DFT results

At the PET-OMat-S (machine-learned potential) level, Zn2SeTe (R3m) (+1% biaxial strain in the (0001) plane) shows an energy relative to the unstrained cell of 1.677 meV/atom and a mean in-plane stress, positive in tension of 0.977 GPa. According to PBE, Na3LiCl4 (#215) has a density of 1.625 g/cm³, a mean distance to the nearest neighbour of 2.528 Å, a lattice constant a of 6.059 Å and a mean distance from the Cl site to its 4 nearest neighbours of 2.628 Å. According to PBE+D3(BJ), WReS4 (#164) (remark: doubtful) has a density of states within about 0.4 eV of the Fermi level of 0.442 states/eV per atom. According to LDA, CrNbO4 (#119) (+2% isotropic strain within the (001) plane) has a net magnetic moment of 0.49 μB per atom. At the PBE level, a freestanding sheet of GeSc2SeTe3 (-0.5% in-plane biaxial strain) (remark: doubtful) shows an ionization potential of 4.63 eV. According to MACE-MPA-0 (machine-learned potential), alpha-GeTe (#160) has an elastic constant C44 of 13.78 GPa, a Poisson's ratio (Hill average) of 0.292, a longitudinal speed of sound in a polycrystal of 2.957 km/s, a transverse speed of sound in a polycrystal of 1.602 km/s and an elastic Debye temperature of 174.1 K. As measured, it has a Poisson's ratio of 0.27 (resonant ultrasound spectroscopy at room temperature), a longitudinal speed of sound of 3437 m/s, a transverse speed of sound of 1.74 km/s (polycrystal, 300 K, resonant ultrasound) and a Debye temperature of 215.3 K (rhombohedral, ceramic, 300 K, from elastic constants, derived from ultrasonic sound velocities). At the PBEsol level, ZrSn3S8 (#166) shows a lattice constant a of 7.318 Å, a lattice constant c of 17.88 Å, a density of 4.227 g/cm³, a mean distance to the nearest neighbour of 2.568 Å, a shortest distance from Zr to its first shell of neighbours of 2.572 Å and a longest distance from Zr to its first shell of neighbours of 2.572 Å. At the r²SCAN level, Al3NiN (#221) shows a theoretical band gap of 0.00 eV. According to PBEsol, NiMg (#221) has a density of 5.050 g/cm³, a mean distance to the nearest neighbour of 2.607 Å, a lattice constant a of 3.011 Å and a mean distance from the Mg site to its 8 nearest neighbours of 2.607 Å. At the PBE+SOC level, rhombohedral Sb (#166) (at 6 gigapascals) shows a mean Fermi velocity of 6.714 10⁵ m/s. At the B3LYP level, CdZnTe2 (#156) shows a theoretical smallest direct gap of 1.867 eV. At the PBEsol level, Rb2Se3 (#9) (using the K2Se3 cell parameters) shows a mean distance to the nearest neighbour of 2.778 Å and a mean distance from the Rb site to its first shell of neighbours of 3.445 Å. According to PBEsol, ZrNbMo2Si4 (#47) (using the ZrNbTi2Si4 cell parameters) has a mean distance to the nearest neighbour of 2.614 Å and a mean distance from the Mo site to its 12 nearest neighbours of 2.806 Å. According to PET-OMat-S (machine-learned potential), HfZr2O6 (#71) (at 12 gigapascals) has a volume of 10.6 Å³ per atom. At the PBE level, GaAl4Sb5 (#8) (-2.4% isotropic strain within the (100) plane) shows a mean electron effective mass of 0.16 electron masses. At the AM05 level, Hg2STe (#160) shows a volume of 30.4 Å³ per atom.